Simulation summary

DFT-PBEsol gives the Mg-Ta-Ru-Cu compound MgTaRuCu (F-43m, #216) a volume per atom of 14.8 Å3/atom.
MACE-MPA-0 (machine-learned potential) gives Mg2TeSe5 (C2/c) a volume per atom of 26.5 Å3/atom.
DFT-HSE06 gives the Mg-Gd-Ag compound Mg$_2$GdAg (I4/mmm, #139) a volume per atom of 22.4 Å3/atom.
SCAN gives MgSc2Ru (P4/mmm) a volume per atom of 20.1 Å3/atom.
rVV10 gives C7H8S (P21) a volume per atom of 10.1 Å3/atom.
DFT-r2SCAN predicts that Mn$_4$HgGaC$_2$ (manganese mercury gallium carbide) (P-6m2, #187) (no spin) has a volume per atom of 11.4 Å3/atom.
DFT-r2SCAN gives the Cu-Hf compound CuHf (Pm-3m, #221) a volume per atom of 16.6 Å3/atom.
DFT-PBEsol predicts that SrTiV$_2$O$_8$ (strontium titanium vanadium oxide) (P-3m1, #164) (started as P-3m1) has a volume per atom of 14.5 Å3/atom.
MACE-MPA-0 (machine-learned potential) predicts that PtNi2Si (I-4m2) has a volume per atom of 12.1 Å3/atom.
MACE-MPA-0 (machine-learned potential) predicts that ZrNb$_2$SiC$_4$ (P3m1, #156) has a volume per atom of 13.7 Å3/atom.
SevenNet-0 (machine-learned potential) predicts that Li$_3$CuF$_6$ (lithium copper fluoride) (R3, #146) has a volume per atom of 10.1 Å3/atom.
rMS-RPBEl gives ordered In$_{0.75}$Ga$_{0.25}$P$_{0.25}$As$_{0.75}$ (P3m1, #156) a volume per atom of 27.0 Å3/atom.
SevenNet-0 (machine-learned potential) predicts that Ru$_3$NiSi$_4$ (ruthenium nickel silicide) (R3, #146) has a volume per atom of 12.7 Å3/atom.
optB88-vdW gives HfTe2 (P63mc) a volume per atom of 31.1 Å3/atom.
DFT-r2SCAN gives In5Al2N3P4 (R3m) a volume per atom of 19.6 Å3/atom.
DFT-PBEsol predicts that Cd3ZnS4 (R-3m) has a volume per atom of 18.7 Å3/atom.
HSEsol gives L10 TiIr (+0.8% uniaxial strain along [110]) a volume per atom of 14.5 Å3/atom. When unstrained TiIr (P4/mmm) is measured, the volume is 14.74 Å³/atom (diffraction).
DFT-PBEsol gives the Ir-Pb compound Ir$_2$Pb$_5$ (C2/c, #15) a volume per atom of 24.0 Å3/atom.
MACE-MPA-0 (machine-learned potential) gives the Co-Ru-Cu compound CoRuCu$_{16}$ (C2/m, #12) a volume per atom of 12.1 Å3/atom.
rev-vdW-DF2 predicts that Ti$_3$Si (titanium silicide) (Pm-3n, #223) has a volume per atom of 15.3 Å3/atom.
DFT-PBEsol predicts that the Hf-Mo-Ru compound Hf$_5$MoRu$_4$ (P4/mmm, #123) has a volume per atom of 16.8 Å3/atom.
PET-OMat-S (machine-learned potential) gives Fe4GaAlN2 (P-6m2) a volume per atom of 10.6 Å3/atom.
PBEsol+D3 predicts that CO2 (P42/mnm) has a volume per atom of 12.9 Å3/atom. Measurements on CO2 (Pa-3) find a volume of 14.82 Å³/atom (150 K, diffraction).
r²SCAN+rVV10 predicts that C14H16Cu2N8S4 (P-1) (at 0.5 GPa) has a volume per atom of 10.3 Å3/atom. In experiments on C14H16Cu2N8S4 (P-1) at ambient pressure, the volume is 11.05 Å³/atom (100 K, diffraction).
DFT-PBEsol gives the Ni-Rh-Al compound NiRhAl$_4$ (P3m1, #156) a volume per atom of 14.1 Å3/atom.
DFT-r2SCAN predicts that Co$_2$Ga$_2$Ge (cobalt gallium germanide) (P-3m1, #164) (+2% biaxial strain in the (0001) plane) has a volume per atom of 13.7 Å3/atom.
PET-OMat-S (machine-learned potential) gives Ti3Sb (Cmcm) a volume per atom of 17.8 Å3/atom. As measured, Ti3Sb (Pm-3n) has a volume of 17.76 Å³/atom (diffraction).
DFT-PBEsol predicts that Hf4CdC2As (P-6m2) has a volume per atom of 16.3 Å3/atom.
DFT-r2SCAN predicts that the Li-Ag compound Li$_7$Ag$_2$ (P-31m, #162) has a volume per atom of 17.6 Å3/atom.
PET-OMat-S (machine-learned potential) predicts that the Ba-Pt-Cu compound Ba$_2$PtCu (R3m, #160) has a volume per atom of 37.6 Å3/atom.
MACE-MPA-0 (machine-learned potential) gives Ag$_2$Co$_2$TeO$_6$ (C2/m, #12) a volume per atom of 14.9 Å3/atom.
DFT-PBEsol gives the Sc-Ag-Cu-Al compound ScAgCuAl (F-43m, #216) a volume per atom of 15.9 Å3/atom.